crystal	symmetry	case	functional	remark	result	measured
In2CuTiS4	Amm2	-	PBEsol	-	density 4.290 g/cm^3; mean NN distance 2.373 Å; a-axis length 3.840 Å; lattice parameter b 7.427 Å; unit-cell parameter c 12.74 Å; average nearest-neighbor distance at the 4-coordinate Ti site 2.268 Å	-
O$_4$SiZn$_2$-II	-	-	r²SCAN	-	volume 11.4 Å³ per atom	O4SiZn2 (R-3): volume = 12.42 Å³/atom (diffraction)
CNNb$_2$	P$\bar{3}$m1, no. 164	-	rSCAN	-	D(E) averaged from about 0.4 eV below to about 0.4 eV above E$_F$ 0.377 states/eV per atom	-
CoSbSr	P6$_3$/mmc, no. 194	-	HSE06	doubtful: the run may have ended in a false, metastable or unconverged electronic or spin state	elastic tensor component C$_{33}$ 79.06 GPa; elastic tensor component C$_{44}$ 27.31 GPa	-
TiMoN	I41md	-	WC	-	D(E) averaged from about 0.2 eV below to about 0.2 eV above E$_F$ 0.737 states/eV per atom	-
AlAuMg$_2$Te$_4$	I$\bar{4}$2m, no. 121	-	vdW-DF-cx	-	Debye temperature from elastic wave velocities 162.4 K	-
CsH$_3$Sr	Pm$\bar{3}$m, no. 221	-	PBEsol	-	E$_f$ -0.40 eV/atom	-
beta-O$_7$V$_2$Zn$_2$	-	-	HSE06	-	a-axis length 6.914 Å; lattice parameter b 8.414 Å; unit-cell parameter c 4.998 Å; density 4.141 g/cm^3; mean NN distance 1.749 Å; lattice parameter β (conventional cell) 108.1 degrees	-
Pd$_2$Pt$_7$	P$\bar{6}$2m, no. 189	-	LDA	doubtful: it includes the strain energy of another functional's geometry	E$_f$ 0.09 eV/atom	-
HfCo5	F-43m	-	PBEsol	-	D(E) averaged from about 0.2 eV below to about 0.2 eV above E$_F$ 1.275 states/eV per atom; spin polarization near E$_F$ -69.92 %; G$_H$ 86.92 GPa; modulus of elasticity (Hill average) 229.6 GPa; elastic tensor component C$_{11}$ 314.3 GPa; elastic tensor component C$_{12}$ 163.1 GPa	-
Ag$_2$Cd$_3$Pd$_4$	Immm, no. 71	-	LDA	-	D(E) averaged from about 0.2 eV below to about 0.2 eV above E$_F$ 0.324 states/eV per atom	-
Ag$_3$BrI$_2$	Imm2, no. 44	-	LDA	without LO-TO splitting	highest Γ-point phonon frequency 156 cm-1	-
AlFe$_4$Hf$_5$	P4/mmm, no. 123	-	PBEsol	-	density 12.22 g/cm^3; mean NN distance 2.694 Å; a-axis length 3.104 Å; unit-cell parameter c 16.12 Å; average nearest-neighbor distance at the 14-coordinate Al site 3.032 Å	-
Mo$_2$N$_3$Ta	R32, no. 155	-	HSE06	-	E$_f$ -0.60 eV/atom	-
BiTi	P2$_1$3, no. 198	same cell size and shape as ZrBi	HSE06	-	ν$_H$ 0.375; aggregate compressional wave velocity V$_P$ 2.779 km/s; isotropic aggregate V$_S$ 1.243 km/s; Debye temperature from elastic wave velocities 144.5 K	-
C$_4$Cr$_2$TaZr	R$\bar{3}$m, no. 166	-	PET-OMat-S (machine-learned potential)	-	lowest optical phonon frequency at Γ (imaginary shown as negative) 67.02 cm-1	-
BaSi$_4$Y	P6/mmm, no. 191	-	PBEsol	-	E$_f$ -0.53 eV/atom	-
Zn2SSe	P-4m2	-	LDA	doubtful: it includes the strain energy of another functional's geometry	E$_f$ -0.76 eV/atom	-
CuFe$_4$Ta$_5$	P4/mmm, no. 123	same cell size and shape as Hf$_5$Fe$_4$Cu	PBEsol	-	mean NN distance 2.690 Å; average distance from the Ta site to the atoms in its nearest-neighbour shell 2.805 Å	-
Au$_3$CsK$_2$Sb$_2$	R$\bar{3}$m, no. 166	-	r2SCAN+D3(BJ)	-	conduction-band effective mass 0.22 m_e	-
Al$_5$Ge$_4$Rh$_2$SnY$_6$	Amm2, no. 38	-	r2SCAN+D3(BJ)	-	volume 19.7 Å³ per atom	-
HfO$_6$PbSr$_2$	R3, no. 146	-	SevenNet-0 (machine-learned potential)	without LO-TO splitting	highest Γ-point phonon frequency 688 cm-1	-
GePtTi	P4/nmm, no. 129	under biaxial strain of +0.75% in the (001) plane	rMS-RPBEl	-	volume 18.5 Å³ per atom	-
AuS$_2$V	R$\bar{3}$m, no. 166	P = 10 GPa	AM05	-	calculated band gap E$_g$ 0.00 eV	-
CMgZn	P$\bar{4}$3m, no. 215	-	PBEsol	-	conduction-band effective mass 1.14 m_e	-
ordered Mg$_{0.5}$Cd$_{0.5}$Te	Amm2, no. 38	under uniaxial strain of +3% in the [010] direction, other dimensions fixed	SOGGA	-	onset of the high-absorption region (α ≥ 10/μm) 2.453 eV; spectral reflectance at 589 nm 27.24 %; index of refraction n for 589 nm light 3.170; k at 589 nm 0.196; index of refraction n for 193 nm light 1.122; k at 193 nm 2.409	-
FeIn$_5$Ru$_4$	P4/mmm, no. 123	P = 5 GPa	MS-PBEl	-	D(E) averaged from about 0.2 eV below to about 0.2 eV above E$_F$ 0.732 states/eV per atom; spin polarization near E$_F$ -14.07 %; largest atomic spin magnetic moment 2.417 Bohr magnetons	-
C$_2$Mn$_2$Y	I4/mmm, no. 139	moments aligned ferromagnetically	PBEsol	-	net spin moment 0.22 μ_B/atom	-
Ca3STe2	P-3m1	-	PBEsol	-	bulk modulus 46 GPa	-
S$_2$Se$_4$TiW$_2$	P3m1, no. 156	under uniaxial strain of -3.6% in the [11$\bar{2}$0] direction, other dimensions fixed	r2SCAN+D3(BJ)	-	D(E) averaged from about 0.2 eV below to about 0.2 eV above E$_F$ 0.207 states/eV per atom; energy relative to the unstrained structure 16.98 meV per atom; stress along the uniaxial loading direction (positive for tension) -7.551 GPa	-
ordered Ge$_{0.5}$Sn$_{0.5}$Hf$_2$C$_2$	I$\bar{4}$, no. 82	same cell size and shape as GeTa$_4$C$_4$Sn	PBEsol	-	calculated band gap E$_g$ 0.39 eV	-
AsMnRu$_2$	P4/mmm, no. 123	parallel spin alignment	HSE06	-	D(E) averaged from about 0.4 eV below to about 0.4 eV above E$_F$ 0.397 states/eV per atom; spin polarization near E$_F$ 61.53 %; largest atomic spin magnetic moment 3.868 Bohr magnetons	-